Calculated properties

SevenNet-l3i5 (machine-learned potential) gives a (11-20) slab of WZrN2 [P-6m2, No. 187] (3.6 Å thick film) (remark: doubtful) a γ_surf of 0.84 J/m².

HSE06@PBE gives the (010) surface of alpha-HGaO2 [Pnma] (6.0 Å film) a calculated minimum direct band gap of 4.743 eV. When HGaO2 (Pnma) is measured, the band gap is 4.9 eV (nanostructure, UV-vis absorption).

PBEsol predicts that the (110) surface of HfZrO4 [I41/a] (7.1 Å film) has an electron affinity χ of 2.28 eV.

r2SCAN gives a sheet of WSeTe [P63mc, No. 186] (layer number N = 1) (remark: doubtful) an electron affinity χ of 3.89 eV.